Calculated properties

Within HSE06 hybrid DFT, Sc2NiZn [Amm2] is found to have a computed E_gap of 0.00 eV.
Mg2GeO4 [Imma] (-1% uniaxial strain along [001]) was studied in HSE06 hybrid DFT (remark: without LO-TO splitting), where its highest optical phonon frequency at Γ equals 815 1/cm. When unstrained Mg2GeO4 (Fd-3m) is measured, the highest zone-centre phonon is 777 cm⁻¹ (powder, Raman).
L21 TaFe2Al (+2.4% biaxial strain in the (110) plane) was studied in mBEEF, where its strain energy equals 21.11 meV/atom and its mean in-plane stress σ_∥ (positive = tensile) equals 11.04 GPa.
Cu1 O2 Sc1 [P-42_1m, tetragonal] was studied in r²SCAN+D3(BJ) (remark: doubtful), where its static dielectric constant κ equals 27.9.
Within PET-OMAD-S (machine-learned potential), Hf1 P2 Si1 [Pm, monoclinic] (remark: without LO-TO splitting) is found to have a highest optical phonon frequency at Γ of 503 1/cm.
Within r2SCAN meta-GGA, Ge2 Hf1 Ni2 [I4/mmm, tetragonal] is found to have a mean atomic volume of 14.4 A^3/atom.
Within r2SCAN meta-GGA, F6 Lu1 Rh1 [R-3, rhombohedral] is found to have a shear modulus (VRH average) of 22.92 GPa, an aggregate Young's modulus Y (VRH) of 49.67 GPa, an elastic modulus C11 of 41.34 GPa, an elastic modulus C12 of -9.43 GPa and an elastic modulus C13 of 21.69 GPa.
Within vdW-DF3-opt2, Hf1 Si1 [P6_3/mmc, hexagonal] (remark: doubtful: it includes the strain energy of another functional's geometry) is found to have a formation energy per atom of -0.11 eV per atom. Experimentally, Hf1 Si1 (Pnma) has a formation enthalpy of -142.26 kJ/mol.
Within PET-MAD-S 1.6 (machine-learned potential), Cu6 Ir1 Sc1 [Fm-3m, cubic] is found to have an incompressibility of 143 GPa.
Within HSE12s+SOC, Ag2 Au3 Cu1 [C2/m, monoclinic] (+3% uniaxial strain along [010], other dimensions held) is found to have a computed E_gap of 0.00 eV.
As2 Ba1 Hf1 Ru1 [I-4m2, tetragonal] was studied in SevenNet-0 (machine-learned potential), where its formation energy per atom equals -0.87 eV per atom.
Within HSE06 hybrid DFT, NbNiSi [I4/mmm] (on the lattice of ZrNiSi) is found to have an electronic density of states near the Fermi level (within about 0.2 eV) of 0.593 states/eV per atom.
ordered Ge0.5Si0.5O2 [P222_1, orthorhombic] was studied in GGA-PBEsol (remark: without LO-TO splitting), where its highest optical phonon frequency at Γ equals 1072 1/cm.
Within r²SCAN+D3(BJ)-ATM, Br2 Nb1 O1 [C2, monoclinic] is found to have a computed E_gap of 1.10 eV.
Within r²SCAN+D3(BJ)-ATM, Ag1 La1 O1 Se1 [P4/nmm, tetragonal] (-2% uniaxial strain along [001]) is found to have a mean atomic volume of 19.6 A^3/atom.
Within HSE12s, As1 Co1 Ni1 [P-62m, hexagonal] (remark: doubtful: the run may have ended in a false, metastable or unconverged electronic or spin state) is found to have a mean atomic volume of 11.8 A^3/atom.
YZrFeAl3 [R3m] was studied in PET-OMat-S (machine-learned potential), where its elastic modulus C44 equals 61.52 GPa, its Poisson's ratio (Voigt–Reuss–Hill average) equals 0.249, its aggregate compressional wave velocity V_P equals 5.970 km s⁻¹, its transverse sound velocity v_t of the polycrystalline aggregate equals 3.449 km s⁻¹ and its Debye temperature from elastic wave velocities equals 435.9 K.
Within r2SCAN meta-GGA, YSc5AlN7 [R3m] is found to have a computed E_gap of 0.41 eV.
HfIrRhSn [I-4m2] was studied in GGA-PBEsol (remark: without LO-TO splitting), where its highest optical phonon frequency at Γ equals 194 1/cm.
C2 Ge1 Pb5 [Pmm2, orthorhombic] was studied in DFT-LDA (remark: doubtful), where its electronic density of states near the Fermi level (within about 0.2 eV) equals 0.321 states/eV per atom.
Within r2SCAN meta-GGA, As6 Ga1 In5 [P-4m2, tetragonal] (on the lattice of In5GaP6) is found to have a computed minimum vertical band gap of 0.710 eV.
ScHf2NbO8 [I-4] was studied in GGA-PBEsol, where its harmonic average of the effective mass of holes over crystal directions equals 1.716 m_e, its shear modulus (VRH average) equals 43.50 GPa, its aggregate Young's modulus Y (VRH) equals 121.2 GPa, its elastic modulus C11 equals 390.1 GPa and its elastic modulus C12 equals 143.9 GPa.
Mn2AlB2 MAB phase (+3% biaxial strain in the (001) plane, other dimensions held) was studied in r²SCAN+rVV10, where its net magnetization equals 0.87 μ_B/atom.
Al1 Au1 Rh2 [P4/mmm, tetragonal] was studied in WC, where its formation energy per atom equals -0.38 eV per atom.
Cl2 Ga1 I1 [C2/m, monoclinic] (at 4.5 GPa) was studied in HSE06+D3 (remark: without LO-TO splitting), where its highest optical phonon frequency at Γ equals 431 1/cm.
ScCu2Si2 [I4/mmm] was studied in HISS, where its computed E_gap equals 0.00 eV.
Be1 Cd2 Hg2 S5 [Imm2, orthorhombic] was studied in GGA-PBEsol, where its harmonic average of the effective mass of holes over crystal directions equals 0.204 m_e, its shear modulus (VRH average) equals 20.74 GPa, its aggregate Young's modulus Y (VRH) equals 56.32 GPa, its Poisson's ratio (Voigt–Reuss–Hill average) equals 0.358 and its aggregate compressional wave velocity V_P equals 3.994 km s⁻¹.
In1 V2 [I4/mmm, tetragonal] was studied in TM, where its mean atomic volume equals 15.7 A^3/atom.
CeScSi [I4/mmm] was studied in GGA-PBEsol, where its formation energy per atom equals -0.51 eV per atom.
Within MACE-MPA-0 (machine-learned potential), Co2NiAl [P4/mmm] (at 6 GPa) is found to have a mean atomic volume of 11.0 A^3/atom.
Na3 O4 Re1 [I-42m, tetragonal] was studied in MACE-MPA-0 (machine-learned potential) (remark: without LO-TO splitting), where its highest optical phonon frequency at Γ equals 816 1/cm.
GeCl3 [R-3] (on the lattice of SiCl3) was studied in PET-OMAD-S+D3(BJ) (machine-learned potential) (remark: without LO-TO splitting), where its highest optical phonon frequency at Γ equals 424 1/cm.